Relaxed structures from a DFT study of interstitial Ta in Ge (Fd-3m)

They can include metastable forms and reference structures, such as a clean host or a free molecule. Learned potentials proposed many of the starting structures, and made any amorphous part.

A periodic cell (Ge54Ta, charge -1), relaxed in r2SCAN with forces of up to 0.15 eV/Å left:
55
Lattice="8.5147 -8.5147 0 8.5147 0 8.5147 0 -8.5147 8.5147" pbc="T T T"
Ge 7.802 -6.364 2.12
Ge 4.981 -3.594 2.069
Ge 2.106 -0.664 2.203
Ge 6.408 -7.827 3.533
Ge 3.555 -4.974 3.532
Ge 9.211 -10.648 3.601
Ge 4.983 -6.401 4.936
Ge 7.86 -3.601 4.924
Ge 5.131 -0.878 4.872
Ge 7.804 -9.217 5.008
Ge 2.145 -3.567 4.971
Ge 10.836 -6.05 5.205
Ge 6.323 -10.735 6.319
Ge 9.323 -7.731 6.312
Ge 9.222 -13.525 6.362
Ge 12.107 -10.638 6.354
Ge 3.559 -7.825 6.366
Ge 6.406 -4.976 6.367
Ge 13.197 -6.082 7.602
Ge 4.98 -9.268 7.748
Ge 10.685 -9.192 7.746
Ge 7.852 -6.396 7.748
Ge 7.786 -12.092 7.755
Ge 2.145 -6.4 7.782
Ge 4.973 -3.568 7.781
Ge 7.796 -0.721 7.899
Ge 10.167 -3.047 8.245
Ge 6.338 -13.535 9.131
Ge 9.283 -10.684 9.12
Ge 6.454 -7.869 9.124
Ge 12.124 -7.746 9.131
Ge 12.092 -13.518 9.212
Ge 9.242 -16.292 9.251
Ge 14.86 -10.677 9.265
Ge 3.57 -10.524 9.336
Ge 9.115 -4.975 9.323
Ge 7.871 -9.281 10.546
Ge 5.035 -6.486 10.496
Ge 10.666 -12.077 10.6
Ge 13.455 -9.217 10.633
Ge 10.685 -6.394 10.583
Ge 7.736 -3.558 10.731
Ge 12.184 -16.435 12.019
Ge 14.99 -13.653 12.018
Ge 6.488 -10.748 11.955
Ge 9.322 -7.888 11.966
Ge 9.326 -13.51 12.08
Ge 12.1 -10.74 12.085
Ge 10.696 -9.273 13.436
Ge 7.964 -6.554 13.422
Ta 13.508 -14.958 13.503
Ge 13.176 -12.246 13.718
Ge 14.988 -16.44 14.9
Ge 9.106 -10.52 14.852
Ge 11.54 -12.946 15.428

A periodic cell (Ge54Ta, net moment 1 μB), relaxed in r2SCAN with forces of up to 0.27 eV/Å left:
55
Lattice="8.5147 -8.5147 0 8.5147 0 8.5147 0 -8.5147 8.5147" pbc="T T T"
Ge 7.787 -6.358 2.14
Ge 4.967 -3.585 2.09
Ge 2.076 -0.697 2.159
Ge 9.202 -10.644 3.602
Ge 6.385 -7.812 3.554
Ge 3.549 -4.961 3.556
Ge 5.081 -0.884 4.873
Ge 7.797 -9.209 5.001
Ge 4.973 -6.383 4.959
Ge 2.131 -3.552 4.979
Ge 7.853 -3.574 4.962
Ge 10.732 -6.252 5.086
Ge 9.219 -13.499 6.387
Ge 6.366 -10.678 6.386
Ge 12.084 -10.636 6.377
Ge 3.549 -7.801 6.383
Ge 9.271 -7.771 6.374
Ge 6.397 -4.96 6.382
Ge 13.305 -6.264 7.696
Ge 7.789 -12.091 7.794
Ge 4.966 -9.23 7.782
Ge 10.663 -9.215 7.781
Ge 2.132 -6.383 7.793
Ge 7.833 -6.373 7.774
Ge 4.961 -3.555 7.789
Ge 7.781 -0.699 7.91
Ge 10.433 -3.275 8
Ge 6.338 -13.528 9.164
Ge 12.061 -13.485 9.212
Ge 9.252 -10.672 9.178
Ge 6.447 -7.839 9.158
Ge 12.072 -7.78 9.193
Ge 9.225 -16.265 9.257
Ge 14.839 -10.654 9.263
Ge 3.568 -10.564 9.303
Ge 9.176 -4.958 9.277
Ge 5.015 -6.423 10.495
Ge 10.648 -12.073 10.629
Ge 7.844 -9.254 10.586
Ge 10.668 -6.374 10.617
Ge 13.445 -9.211 10.653
Ge 7.767 -3.527 10.679
Ge 12.186 -16.441 11.953
Ge 14.921 -13.561 12.029
Ge 6.475 -10.741 11.976
Ge 9.288 -7.852 11.992
Ge 9.287 -13.5 12.092
Ge 12.056 -10.684 12.085
Ge 7.937 -6.456 13.413
Ta 13.471 -14.991 13.519
Ge 10.657 -9.234 13.474
Ge 13.366 -12.105 13.577
Ge 15.043 -16.466 14.82
Ge 9.132 -10.536 14.9
Ge 11.793 -13.211 15.164

A periodic cell (Ge128Ta, charge -1), relaxed in r2SCAN:
129
Lattice="11.353 -11.353 0 11.353 0 11.353 0 -11.353 11.353" pbc="T T T"
Ge 10.605 -9.198 2.11
Ge 7.797 -6.41 2.101
Ge 4.956 -3.457 2.231
Ge 2.125 -0.692 2.157
Ge 9.225 -10.645 3.545
Ge 12.055 -13.477 3.573
Ge 6.379 -7.798 3.552
Ge 3.532 -4.954 3.585
Ge 7.813 -3.584 4.929
Ge 10.636 -12.058 4.982
Ge 7.805 -9.223 4.957
Ge 13.5 -9.19 5.013
Ge 4.963 -6.385 4.976
Ge 10.647 -6.384 4.966
Ge 2.114 -3.542 5.003
Ge 4.916 -0.696 4.996
Ge 12.055 -16.309 6.439
Ge 9.222 -13.493 6.401
Ge 14.884 -13.484 6.437
Ge 6.393 -10.649 6.386
Ge 12.073 -10.643 6.399
Ge 3.55 -7.817 6.391
Ge 9.231 -7.813 6.386
Ge 6.397 -4.973 6.39
Ge 7.93 -0.895 7.708
Ge 10.6 -14.925 7.848
Ge 7.802 -12.071 7.811
Ge 13.508 -12.02 7.844
Ge 4.974 -9.235 7.804
Ge 10.653 -9.221 7.81
Ge 2.132 -6.403 7.814
Ge 7.815 -6.395 7.804
Ge 13.518 -6.406 7.819
Ge 4.983 -3.554 7.813
Ge 10.696 -3.584 7.804
Ge 16.523 -8.939 8.045
Ge 12.055 -19.184 9.219
Ge 9.139 -16.415 9.196
Ge 14.905 -16.326 9.229
Ge 6.38 -13.489 9.238
Ge 12.059 -13.477 9.232
Ge 17.765 -13.474 9.215
Ge 3.548 -10.654 9.224
Ge 9.231 -10.649 9.227
Ge 14.998 -10.555 9.19
Ge 6.389 -7.81 9.23
Ge 12.071 -7.8 9.238
Ge 9.233 -4.969 9.225
Ge 18.901 -8.956 10.438
Ge 10.617 -17.761 10.624
Ge 7.795 -14.933 10.625
Ge 13.485 -14.901 10.636
Ge 16.347 -12.03 10.619
Ge 2.134 -9.227 10.638
Ge 7.811 -9.232 10.641
Ge 13.516 -9.216 10.624
Ge 4.969 -6.393 10.645
Ge 7.805 -3.555 10.637
Ge 4.963 -12.063 10.651
Ge 10.646 -12.063 10.655
Ge 10.645 -6.384 10.65
Ge 13.388 -3.456 10.676
Ge 10.642 -0.714 10.723
Ge 15.904 -5.962 11.058
Ge 9.149 -19.195 11.979
Ge 12.066 -16.349 12.032
Ge 9.223 -13.525 12.043
Ge 14.935 -13.479 12.029
Ge 12.104 -10.64 12.044
Ge 17.78 -10.563 11.978
Ge 12.068 -21.965 12.096
Ge 14.906 -19.171 12.068
Ge 17.746 -16.327 12.066
Ge 3.537 -13.459 12.093
Ge 20.543 -13.494 12.099
Ge 6.394 -10.653 12.068
Ge 9.232 -7.814 12.067
Ge 12.039 -4.959 12.095
Ge 6.375 -16.196 12.198
Ge 14.784 -7.795 12.192
Ge 13.482 -17.748 13.473
Ge 10.657 -14.933 13.455
Ge 16.329 -14.898 13.471
Ge 7.81 -12.105 13.454
Ge 13.514 -12.073 13.454
Ge 19.132 -12.024 13.461
Ge 4.979 -9.228 13.481
Ge 10.682 -9.229 13.456
Ge 16.345 -9.217 13.455
Ge 7.806 -6.399 13.48
Ge 10.622 -3.549 13.513
Ge 13.392 -6.38 13.582
Ge 9.296 -10.719 14.807
Ge 14.889 -21.957 14.923
Ge 12.062 -19.157 14.907
Ge 17.751 -19.173 14.908
Ge 9.223 -16.354 14.867
Ge 14.925 -16.342 14.887
Ge 20.531 -16.311 14.926
Ge 12.107 -13.524 14.86
Ge 17.737 -13.478 14.907
Ge 14.931 -10.641 14.869
Ge 6.388 -13.425 14.974
Ge 12 -7.806 14.975
Ge 7.884 -9.317 16.155
Ge 16.333 -17.75 16.328
Ge 13.51 -14.93 16.306
Ge 10.694 -12.112 16.267
Ge 16.315 -12.065 16.32
Ge 13.513 -9.23 16.284
Ge 19.12 -14.918 16.367
Ge 10.613 -6.344 16.358
Ge 17.864 -22.129 17.641
Ge 20.693 -19.303 17.646
Ge 12.108 -16.353 17.747
Ge 9.319 -13.6 17.657
Ge 14.931 -13.527 17.748
Ge 12.174 -10.734 17.662
Ge 14.993 -19.176 17.813
Ge 17.757 -16.411 17.815
Ta 19.213 -20.65 19.13
Ge 10.823 -9.35 19.076
Ge 16.34 -14.935 19.172
Ge 13.515 -12.115 19.156
Ge 18.885 -17.935 19.398
Ge 20.706 -22.138 20.496
Ge 14.766 -16.186 20.605
Ge 12.005 -13.427 20.592
Ge 17.253 -18.67 21.075

A periodic cell (Ge128Ta, charge -1), relaxed in r2SCAN:
129
Lattice="11.353 -11.353 0 11.353 0 11.353 0 -11.353 11.353" pbc="T T T"
Ge 10.604 -9.191 2.115
Ge 7.798 -6.406 2.105
Ge 2.111 -0.688 2.15
Ge 4.95 -3.458 2.233
Ge 9.219 -10.639 3.542
Ge 6.379 -7.798 3.545
Ge 12.05 -13.472 3.568
Ge 3.531 -4.951 3.584
Ge 7.817 -3.585 4.936
Ge 10.632 -12.053 4.983
Ge 7.802 -9.221 4.966
Ge 13.501 -9.194 5.017
Ge 4.964 -6.387 4.979
Ge 10.649 -6.379 4.972
Ge 2.116 -3.536 5.003
Ge 4.902 -0.697 4.989
Ge 12.059 -16.305 6.433
Ge 9.219 -13.488 6.397
Ge 14.885 -13.479 6.433
Ge 6.389 -10.65 6.385
Ge 12.068 -10.639 6.397
Ge 3.55 -7.818 6.388
Ge 9.23 -7.808 6.385
Ge 6.398 -4.973 6.386
Ge 7.904 -0.883 7.714
Ge 10.603 -14.922 7.845
Ge 7.801 -12.07 7.818
Ge 13.502 -12.023 7.844
Ge 4.974 -9.235 7.811
Ge 10.65 -9.22 7.817
Ge 2.135 -6.401 7.816
Ge 7.814 -6.395 7.812
Ge 13.512 -6.407 7.821
Ge 4.982 -3.556 7.814
Ge 10.685 -3.581 7.806
Ge 16.51 -8.991 8.061
Ge 12.059 -19.181 9.21
Ge 9.154 -16.407 9.202
Ge 14.908 -16.327 9.221
Ge 6.379 -13.489 9.237
Ge 12.059 -13.478 9.23
Ge 17.76 -13.48 9.211
Ge 3.547 -10.654 9.223
Ge 9.231 -10.65 9.226
Ge 14.988 -10.575 9.203
Ge 6.389 -7.811 9.231
Ge 12.07 -7.799 9.237
Ge 9.234 -4.969 9.224
Ge 18.916 -8.984 10.462
Ge 10.627 -17.761 10.628
Ge 7.797 -14.934 10.632
Ge 13.487 -14.907 10.64
Ge 16.341 -12.048 10.631
Ge 2.135 -9.225 10.64
Ge 7.814 -9.234 10.648
Ge 13.514 -9.218 10.631
Ge 7.804 -3.557 10.641
Ge 4.963 -12.064 10.655
Ge 10.646 -12.066 10.659
Ge 4.97 -6.392 10.651
Ge 10.644 -6.385 10.656
Ge 13.391 -3.459 10.672
Ge 10.626 -0.694 10.713
Ge 15.927 -5.994 11.045
Ge 9.152 -19.185 11.98
Ge 12.07 -16.353 12.035
Ge 9.221 -13.521 12.039
Ge 14.932 -13.491 12.036
Ge 12.101 -10.64 12.038
Ge 17.765 -10.571 11.98
Ge 12.058 -21.957 12.085
Ge 14.906 -19.168 12.066
Ge 17.747 -16.328 12.065
Ge 3.53 -13.457 12.088
Ge 20.536 -13.479 12.086
Ge 6.394 -10.653 12.066
Ge 9.232 -7.815 12.068
Ge 12.037 -4.951 12.089
Ge 6.368 -16.197 12.192
Ge 14.777 -7.787 12.191
Ge 13.487 -17.749 13.485
Ge 10.658 -14.931 13.456
Ge 16.33 -14.908 13.485
Ge 7.812 -12.106 13.459
Ge 13.511 -12.077 13.456
Ge 19.124 -12.023 13.468
Ge 4.979 -9.229 13.486
Ge 10.685 -9.234 13.459
Ge 16.339 -9.216 13.459
Ge 7.807 -6.399 13.487
Ge 10.619 -3.533 13.503
Ge 13.391 -6.371 13.587
Ge 9.309 -10.73 14.801
Ge 14.878 -21.959 14.909
Ge 12.061 -19.158 14.91
Ge 17.762 -19.183 14.911
Ge 14.937 -16.357 14.9
Ge 9.226 -16.348 14.865
Ge 20.538 -16.3 14.91
Ge 12.11 -13.529 14.859
Ge 17.738 -13.48 14.909
Ge 14.929 -10.645 14.865
Ge 6.39 -13.423 14.972
Ge 12.002 -7.81 14.971
Ge 7.908 -9.333 16.156
Ge 16.346 -17.766 16.348
Ge 13.515 -14.935 16.311
Ge 10.7 -12.118 16.272
Ge 16.313 -12.068 16.325
Ge 13.517 -9.236 16.287
Ge 10.628 -6.324 16.344
Ge 19.126 -14.921 16.37
Ge 17.851 -22.12 17.624
Ge 20.696 -19.272 17.623
Ge 12.104 -16.348 17.745
Ge 9.309 -13.585 17.662
Ge 14.928 -13.523 17.745
Ge 12.167 -10.729 17.663
Ge 14.989 -19.19 17.819
Ge 17.769 -16.407 17.819
Ta 19.209 -20.631 19.113
Ge 10.814 -9.326 19.066
Ge 16.339 -14.931 19.174
Ge 13.513 -12.107 19.159
Ge 18.923 -17.929 19.412
Ge 20.697 -22.119 20.466
Ge 14.778 -16.198 20.599
Ge 12.003 -13.425 20.587
Ge 17.277 -18.696 21.044

A periodic cell (Ge54Ta, charge -1), relaxed in HSE06 with forces of up to 0.15 eV/Å left:
55
Lattice="8.5147 -8.5147 0 8.5147 0 8.5147 0 -8.5147 8.5147" pbc="T T T"
Ge 7.799 -6.351 2.121
Ge 4.972 -3.591 2.073
Ge 2.093 -0.67 2.197
Ge 6.411 -7.829 3.533
Ge 3.555 -4.974 3.538
Ge 9.208 -10.647 3.61
Ge 4.985 -6.402 4.932
Ge 7.859 -3.598 4.934
Ge 5.131 -0.875 4.867
Ge 7.802 -9.215 5.022
Ge 2.144 -3.567 4.974
Ge 10.856 -6.066 5.197
Ge 6.317 -10.743 6.325
Ge 9.327 -7.722 6.319
Ge 9.215 -13.527 6.359
Ge 12.109 -10.635 6.352
Ge 3.561 -7.818 6.365
Ge 6.401 -4.978 6.365
Ge 13.204 -6.089 7.58
Ge 4.975 -9.265 7.746
Ge 10.69 -9.19 7.747
Ge 7.785 -12.097 7.759
Ge 2.147 -6.393 7.779
Ge 7.848 -6.387 7.75
Ge 4.967 -3.572 7.778
Ge 7.794 -0.714 7.91
Ge 10.179 -3.06 8.235
Ge 6.325 -13.535 9.129
Ge 9.281 -10.68 9.123
Ge 6.456 -7.871 9.123
Ge 12.126 -7.734 9.127
Ge 12.091 -13.518 9.22
Ge 9.243 -16.277 9.254
Ge 14.847 -10.675 9.263
Ge 3.567 -10.523 9.334
Ge 9.118 -4.973 9.326
Ge 5.039 -6.488 10.5
Ge 10.663 -12.076 10.603
Ge 7.867 -9.278 10.551
Ge 13.444 -9.214 10.635
Ge 10.686 -6.389 10.588
Ge 7.74 -3.542 10.722
Ge 12.179 -16.444 12.009
Ge 14.998 -13.645 12.009
Ge 6.488 -10.752 11.956
Ge 9.326 -7.893 11.965
Ge 9.329 -13.51 12.093
Ge 12.097 -10.744 12.096
Ge 10.695 -9.271 13.448
Ge 7.961 -6.556 13.414
Ta 13.53 -14.98 13.477
Ge 13.187 -12.266 13.709
Ge 14.996 -16.448 14.896
Ge 9.1 -10.515 14.863
Ge 11.546 -12.956 15.419

A periodic cell (Ge54Ta, charge -1), relaxed in DD-RSH-CAM:
55
Lattice="8.5147 -8.5147 0 8.5147 0 8.5147 0 -8.5147 8.5147" pbc="T T T"
Ge 7.798 -6.351 2.122
Ge 4.976 -3.597 2.07
Ge 2.083 -0.673 2.195
Ge 6.411 -7.83 3.534
Ge 3.555 -4.973 3.538
Ge 9.207 -10.647 3.616
Ge 4.984 -6.402 4.932
Ge 7.861 -3.603 4.93
Ge 5.129 -0.867 4.873
Ge 7.801 -9.214 5.025
Ge 2.145 -3.567 4.977
Ge 10.864 -6.072 5.191
Ge 6.317 -10.748 6.317
Ge 9.331 -7.722 6.311
Ge 9.212 -13.525 6.361
Ge 12.107 -10.631 6.354
Ge 3.561 -7.818 6.364
Ge 6.401 -4.978 6.365
Ge 13.209 -6.094 7.575
Ge 4.979 -9.267 7.742
Ge 10.689 -9.187 7.747
Ge 7.85 -6.391 7.746
Ge 7.783 -12.096 7.76
Ge 2.148 -6.39 7.777
Ge 4.964 -3.573 7.776
Ge 7.796 -0.718 7.923
Ge 10.169 -3.048 8.245
Ge 6.327 -13.544 9.126
Ge 9.28 -10.678 9.121
Ge 6.453 -7.867 9.126
Ge 12.134 -7.736 9.125
Ge 12.09 -13.516 9.221
Ge 9.245 -16.272 9.253
Ge 14.84 -10.677 9.264
Ge 3.574 -10.521 9.337
Ge 9.117 -4.978 9.326
Ge 7.866 -9.276 10.55
Ge 5.033 -6.484 10.508
Ge 10.661 -12.074 10.601
Ge 13.444 -9.213 10.636
Ge 10.691 -6.391 10.585
Ge 7.744 -3.533 10.72
Ge 12.164 -16.445 12.01
Ge 15 -13.632 12.008
Ge 6.486 -10.75 11.957
Ge 9.324 -7.89 11.966
Ge 9.334 -13.517 12.09
Ge 12.104 -10.749 12.094
Ge 10.699 -9.273 13.443
Ge 7.952 -6.555 13.421
Ta 13.536 -14.985 13.473
Ge 13.194 -12.276 13.702
Ge 14.993 -16.447 14.916
Ge 9.096 -10.51 14.857
Ge 11.544 -12.954 15.421
